{"compound": "Li₂CuTeS₃I", "space_group": "Cm, no. 8", "method": "PBEsol0", "remark": "doubtful: the step to a band edge, which was taken from another method's bands, may not hold here", "calculated band gap [eV]": 2.62}
{"compound": "NaAgSe", "space_group": "P4/nmm, no. 129", "system": "(001)-plane biaxial strain: +0.75%", "method": "HSE06", "calculated band gap [eV]": 1.06}
{"compound": "ordered W₀.₅Mo₀.₅Co₃", "space_group": "P6̄m2, no. 187", "system": "P = 20 GPa", "method": "LAK", "remark": "doubtful", "calculated band gap [eV]": 0.00}
{"compound": "ordered Zr₀.₅Ti₀.₅O₂", "space_group": "P2₁2₁2, no. 18", "system": "ε_biax = -1.5% in the (010) plane, all other strains zero", "method": "LDA", "calculated band gap [eV]": 2.70, "lab value": "unstrained Zr0.5Ti0.5O2 (alloy, Pbcn): band gap 3.65 eV (diffuse reflectance at room temperature)"}